CoNi2Cl6, sheet; vdW-DF2; net magnetic moment μ: 0.78 μB/atom
Mn3FeSb4 (P2/m, no. 10); PBE; net magnetic moment μ: 1.38 μB/atom
barium iron niobate (P4/mmm, no. 123), P4/mmm configuration, 33% heteroatomic pairs; RPBE (remark: not the ground state); net magnetic moment μ: 0.44 μB/atom
MnVN2Br2 (P-6m2, no. 187); rev-vdW-DF2; net magnetic moment μ: 0.89 μB/atom
Mn3SnN (R-3m, no. 166), +1.5% (0001) biaxial strain; PBE; net magnetic moment μ: 0.00 μB/atom [measured: unstrained Mn3SnN (perovskite, Pm-3m): saturation moment per atom = 0.396 μB (ferromagnetic, per Mn atom)]
VRh2Sn (I4/mmm, no. 139), +0.5% (001) biaxial strain; SCAN; net magnetic moment μ: 0.45 μB/atom
Zr6MnTe2 (P-62m, no. 189), +3% (10-10) biaxial strain; PBE; net magnetic moment μ: 0.21 μB/atom
MoTa2VO8 (Cm, no. 8); HSEsol; net magnetic moment μ: 0.25 μB/atom
cubic SRO; revPBE; net magnetic moment μ: 0.29 μB/atom [measured: SrRuO3 (orthorhombic perovskite, Pnma): saturation moment per atom = 0.32 μB (single crystal, magnetization)]
MnSnTi2O6 (R3, no. 146), constrained to the MnCoTi2O6 lattice; PBEsol; net magnetic moment μ: 0.50 μB/atom
MnO (R-3m), +1% uniaxial strain along [11-20]; PBEsol; net magnetic moment μ: 0.00 μB/atom
TiIrAl2 (I4/mmm); r²SCAN+rVV10; net magnetic moment μ: 0.34 μB/atom
Fe3Pd2 (I4/mmm), on the lattice of Fe3Ni2; PBEsol; net magnetic moment μ: 1.47 μB/atom
MnNiCl4 (Cmmm, no. 65); vdW-DF-C09; net magnetic moment μ: 0.50 μB/atom
NbTaV2O8 (Pm, no. 6), +1.5% (001) biaxial strain; revPBE; net magnetic moment μ: 0.33 μB/atom
MnNi2Si (P42/mmc); PBEsol (remark: not the ground state); net magnetic moment μ: 0.93 μB/atom
DyTlSeTe (R3m, no. 160); optB86b-vdW+U; net magnetic moment μ: 1.17 μB/atom
CdMnTe2 (P4/mmm); PBEsol (remark: not the ground state); net magnetic moment μ: 1.17 μB/atom
WTiV2O8 (Pm), +1.8% shear strain between [010] and [001]; r2SCAN; net magnetic moment μ: 0.28 μB/atom
PbNdZnTaO6 (F-43m, no. 216); B3LYP; net magnetic moment μ: 0.30 μB/atom
Na2SnMn3O8 (Cmc21, no. 36); PBE+U; net magnetic moment μ: 0.79 μB/atom
gadolinium oxybromide (P4/nmm, no. 129), -3% (001) biaxial strain; LDA; net magnetic moment μ: 2.33 μB/atom
PdNi (R-3m); PBE; net magnetic moment μ: 0.50 μB/atom
NaCu3F7 (C2/c); PBE (remark: doubtful); net magnetic moment μ: 0.09 μB/atom